GePbTe<sub>4</sub> (I422), under biaxial strain of +1% in the (001) plane by r²SCAN -> density of states within about 0.2 eV of the Fermi level 0.114 states/eV per atom, energy relative to the unstrained cell 1.685 meV/atom, mean in-plane stress, positive in tension 0.874 GPa
intermetallic Fe<sub>3</sub>Zn (P4/mmm) by r²SCAN -> density 7.847 g/cm³, mean distance to the nearest neighbour 2.485 Å, lattice constant a 2.485 Å, lattice constant c 7.984 Å, mean distance from the Fe site to its 12 nearest neighbours 2.600 Å
antifluorite disodium sulfide by DD-RSH-CAM -> calculated band gap 4.59 eV
lonsdaleite silicon, under biaxial strain of +1.5% in the (0001) plane by r²SCAN -> lattice constant a 3.887 Å, lattice constant c 6.309 Å, density 2.260 g/cm³, mean distance to the nearest neighbour 2.373 Å, shortest distance from Si to its first shell of neighbours 2.373 Å, longest distance from Si to its first shell of neighbours 2.376 Å [lab value: unstrained Si (Fd-3m): density 2.33 g/cm³ (bulk); unstrained Si (δ, hP4, P63/mmc): a = 3.8, c = 6.28 Å (metastable, decompressed from β-Si)]
CuPt-ordered InAlP2 (R3m), at 1.5 GPa by PET-OMat-S (machine-learned potential) -> volume 23.0 Å³ per atom
Ag<sub>2</sub>AsO<sub>8</sub>PSr<sub>2</sub> (Amm2), +2% uniaxial deformation along [010], cell otherwise fixed by r²SCAN (remark: without LO-TO splitting) -> top optical phonon 1008 cm⁻¹
wurtzite beryllium selenide, under biaxial strain of -1.5% in the (11-20) plane by HSE06 -> calculated smallest direct gap 4.875 eV [lab value: unstrained BeSe (zincblende, F-43m): smallest direct gap 5.5 eV (direct gap at zone centre)]
A-type gadolinium(III) oxide, under biaxial strain of -2.4% in the (10-10) plane by rigid-ion Morse (force field) -> volume 14.9 Å³ per atom [lab value: unstrained Gd2O3 (Ia-3): volume 15.70 Å³/atom (diffraction)]
intermetallic TaAlW<sub>6</sub> (P4/mmm) by MACE-MPA-0 (machine-learned potential) -> bulk modulus 292 GPa
AgBiGe (P3m1), using the AuGeBi cell parameters by GGA-PBEsol -> density of states within about 0.2 eV of the Fermi level 0.448 states/eV per atom, mean Fermi velocity 9.683 10⁵ m/s
TiHf2B6 (P6/mmm), on the lattice of ScHf2B6 by HSE06 -> density of states within about 0.2 eV of the Fermi level 0.099 states/eV per atom
LaLuO3 (Pnma), +2% uniaxial strain along [100] by r²SCAN -> static permittivity 32.5 [lab value: unstrained LaLuO3 (perovskite, Pnma): static permittivity 22 (single crystal)]